Computed values

DFT-PBEsol run on lanthanum palladium antimonide LaPd2Sb2 (space group P4/nmm), (100) facet, 4.6 Å film finished: density of states N(E) averaged over approximately EF ± 0.2 eV = 0.558 states/eV per atom
DFT-PBE run on zinc-blende CdSe finished: volume per atom = 29.8 A^3/atom; vs measured: CdSe (P63mc): volume 28.05 Å³/atom (diffraction)